monoclinic H2InFeO4 [Pm]
functional: DFT-PBE
remark: not the ground state
largest spin moment on one atom: 4.020 μB

orthorhombic CsCaMnO3 [Cmce]
functional: PBE+U
largest spin moment on one atom: 3.840 μB

FePb2TaO6 [Fm-3m]
functional: DFT-HSE06
remark: not the ground state
largest spin moment on one atom: 4.251 μB
experiment: FePb2TaO6 (alloy, R3m): ordered moment = 3.08 μB (for Fe, 10 K, neutron powder diffraction)

rhombohedral Sr2LaRuO6 [R-3]
functional: DFT-PBE
largest spin moment on one atom: 2.007 μB